First-principles data

Cr2Mn3C2 (C2/c) | r2SCAN | volume: 10.2 Å³/atom
NaMgF3 (Pm-3m) | r2SCAN | volume: 11.8 Å³/atom; vs experimental value: NaMgF3 (Pnma): volume = 11.28 Å³/atom (diffraction)
RbNaAgCl3 (P21/m) | r2SCAN+rVV10 | volume: 26.4 Å³/atom
BaAu6Ge2 (P4/mmm) | r2SCAN | volume: 20.6 Å³/atom
K3Na4Hg4 (Immm) | r2SCAN | volume: 34.8 Å³/atom
LaRhGa2Si (Imm2) | r2SCAN | volume: 18.6 Å³/atom
Mg2RhPt5 (Pbam) | r2SCAN | volume: 15.0 Å³/atom
Zr3Ni2RhAl3 (P-62m) | r2SCAN | volume: 16.4 Å³/atom